Computed values

Cu2InAlO4 (space group C2/m) / PBEsol / lowest zone-center optical phonon frequency (negative if imaginary): 104.7 cm⁻¹
NbMo$_3$ (space group Cmmm, No. 65) / WC / lowest zone-center optical phonon frequency (negative if imaginary): 107.5 cm⁻¹
Na$_2$MgHg (space group P6$_3$/mmc, No. 194) / RPBE / lowest zone-center optical phonon frequency (negative if imaginary): 27.98 cm⁻¹
rock-salt TaC (space group Fm$\bar{3}$m, No. 225), -1% biaxial strain in the (001) plane / PBE / lowest zone-center optical phonon frequency (negative if imaginary): 527.4 cm⁻¹
β-Si$_3$N$_4$ (space group P6$_3$/m, No. 176), started as P63/m / PBEsol / lowest zone-center optical phonon frequency (negative if imaginary): 174.2 cm⁻¹ / average electronic part of the relative permittivity: 4.307; vs lab value: electronic permittivity 4
BaS$_2$ (space group C2/c, No. 15), +1% biaxial strain in the (001) plane / PBEsol / lowest zone-center optical phonon frequency (negative if imaginary): 68.34 cm⁻¹ / average electronic part of the relative permittivity: 5.408 / long-wavelength refractive index n$_∞$ averaged over polarisation directions: 2.325
TlAgI$_2$ (space group P4/mmm, No. 123) / MACE-MPA-0 (machine-learned potential) / lowest zone-center optical phonon frequency (negative if imaginary): -38.75 cm⁻¹
ZrSiCSn (space group P3m1) / PET-MAD-S 1.6 (machine-learned potential) / lowest zone-center optical phonon frequency (negative if imaginary): 47.96 cm⁻¹
rock-salt SnSb (space group Fm$\bar{3}$m, No. 225), +1.6% biaxial strain in the (001) plane / PBEsol / lowest zone-center optical phonon frequency (negative if imaginary): 60.31 cm⁻¹
TlYS$_2$ (space group R$\bar{3}$m, No. 166) / PET-OMat-S (machine-learned potential) / lowest zone-center optical phonon frequency (negative if imaginary): 44.45 cm⁻¹
InGaAl2P4 (space group P3m1), -1.5% biaxial strain in the (0001) plane / PET-OMat-S (machine-learned potential) / lowest zone-center optical phonon frequency (negative if imaginary): 54.39 cm⁻¹
Ca$_3$HgCu$_2$O$_6$ (space group P2/m, No. 10) / SevenNet-0 (machine-learned potential) / lowest zone-center optical phonon frequency (negative if imaginary): -107.1 cm⁻¹